Simulation summary

Compound, Space group, Case, Method, Remark, Result, experiment
As2SeSBr2, Pm, -, PET-OMat-S+D3(BJ) (machine-learned potential), -, wavenumber of the lowest-lying optical phonon at the Brillouin zone centre (negative if imaginary) 62.61 cm-1, -
ordered Ga0.25Al0.75As, P-43m, -, DFT-PBEsol, -, m_e* 0.14 mₑ, -
Ag5 Ti2, I4/mmm, -, DFT (LDA), -, DOS within ~0.2 eV of E_F 0.438 states/eV per atom, -
high-temperature tetragonal niobium oxyphosphate, -, -, DFT-HSE06, -, average volume per atom 12.1 A^3/atom, "NbPO5 (P4/n): volume = 11.97 Å³/atom (298 K, diffraction)"
Co4 Ni2 Pd5 Pt1, P1, "P1-ordered, unlike-pair fraction 25%", DFT-HSE06, -, theoretical VBM–CBM gap 0.00 eV, -
ordered SnSe0.5Te0.5, Pmn2_1, -, GW (G₀W₀@HSE06), -, theoretical VBM–CBM gap 0.80 eV, -
Sn4Ge4SeSTe6, P-1, -, WC, doubtful: it includes the strain energy of another functional's geometry, formation energy per atom -0.26 eV atom⁻¹, -
BaGa4O7, Pmn21, +1% biaxial strain in the (001) plane, DFT-PBEsol, -, theoretical VBM–CBM gap 2.78 eV, -